Calculated properties

monoclinic SnPO3F (tin(II) monofluorophosphate) [P2_1/c, no. 14]
functional: HSE06+D3
theoretical least direct gap: 4.56 eV
density: 4.05 g/cm³
energy above competing phases: -26 meV/atom

orthorhombic magnesium tin oxide MgSn2O5 [Cmcm, no. 63]
functional: hybrid DFT (HSE06)
theoretical least direct gap: 3.84 eV
density: 5.49 g/cm³
energy above competing phases: 46 meV/atom

zinc-blende indium phosphide
functional: hybrid DFT (HSE06)
theoretical least direct gap: 1.42 eV
theoretical band gap with spin-orbit coupling: 1.39 eV
observed: band gap 1.3 eV (300 K), band gap 1.34 eV (298 K)

tetragonal zinc tin selenide Zn2SnSe4 [I-4, no. 82]
functional: DFT (r2SCAN)
theoretical least direct gap: 1.26 eV

In2S3 [R-3c]
functional: hybrid DFT (HSE06)
theoretical least direct gap: 1.70 eV
density: 4.89 g/cm³
energy above competing phases: 33 meV/atom
observed: In2S3 (β, I41/amd): smallest direct gap 2.0 eV (300 K, optical), density 4.61 g/cm³

tetragonal copper zinc gallium telluride CuZn2GaTe4 [I-42m, no. 121]
functional: HSE06+D3
theoretical least direct gap: 1.91 eV
theoretical band gap with spin-orbit coupling: 1.62 eV
density: 5.98 g/cm³
energy above competing phases: 4 meV/atom

orthorhombic GaSiAs [Imm2, no. 44]
functional: hybrid DFT (HSE06)
theoretical least direct gap: 1.90 eV

orthorhombic ordered Ga0.5Al0.5N [Pmc2_1, no. 26]
functional: hybrid DFT (HSE06)
theoretical least direct gap: 4.38 eV
theoretical band gap with spin-orbit coupling: 4.37 eV

ZnFeCrO4 spinel [Imma, no. 74]
functional: hybrid DFT (HSE06)
theoretical least direct gap: 2.71 eV
density: 5.36 g/cm³
energy above competing phases: 1 meV/atom

spinel manganese ferrite
functional: r2SCAN+U
theoretical least direct gap: 1.03 eV

hexagonal lanthanum iron indium sulfide La3FeInS7 [P6_3, no. 173]
functional: hybrid DFT (HSE06)
theoretical least direct gap: 2.93 eV

monoclinic calcium lanthanum tantalum oxide Ca2LaTaO6 [Pc, no. 7]
functional: hybrid DFT (HSE06)
theoretical least direct gap: 5.92 eV
theoretical band gap with spin-orbit coupling: 5.73 eV

orthorhombic erbium gallium sulfide Er3GaS6 [Cmc2_1, no. 36]
functional: hybrid DFT (HSE06)
remark: 4f levels left out
theoretical least direct gap: 3.12 eV
observed: band gap 3.08 eV (powder, optical absorption edge)

trigonal AlGeTe3 [P-31m, no. 162]
functional: hybrid DFT (HSE06)
theoretical least direct gap: 1.78 eV

monoclinic magnesium cadmium selenide Mg2CdSe3 [Cc, no. 9]
functional: hybrid DFT (HSE06)
theoretical least direct gap: 2.84 eV

tetragonal copper gallium aluminum selenide Cu2GaAlSe4 [I-4, no. 82]
functional: hybrid DFT (HSE06)
theoretical least direct gap: 1.78 eV